Calculated properties

Q: What does r²SCAN give for Pb2MgWO6 (space group C2/m)?
A: The heat of formation is -2.09 eV/atom.

Q: What does PBEsol give for the bismuth zinc fluoride BiZnF6 (space group R-3)?
A: The heat of formation is -2.13 eV/atom.

Experimentally, MnSiN2 (Pna21) has a volume of 10.83 Å³/atom (diffraction).
Task: estimate the r²SCAN result for MnSiN2 (space group P41212).
Answer: average volume per atom 11.0 Å³ per atom

Task: estimate the r²SCAN+rVV10 result for K2GeI6 (space group P4/mnc).
Answer: heat of formation -0.84 eV/atom

Task: estimate the r²SCAN result for Fe5Ir3 intermetallic (space group Im-3m).
Answer: heat of formation -0.17 eV/atom

Q: What does r²SCAN give for the calcium iridium germanide CaIr3Ge2 (space group P6/mmm)?
A: The heat of formation is -0.56 eV/atom.

Q: What does HSE06 with spin-orbit coupling give for Ti2La3N5I2 (space group I4/mmm)?
A: The Eg,dir − Eg (HSE06+SOC) is 0.00 eV and the SOC-induced band gap narrowing (HSE06) is 0.06 eV.

Q: What does GW (G₀W₀@HSE06) give for the potassium platinum carbide K2PtC2 (space group P-3m1)?
A: The calculated Eg is 2.51 eV.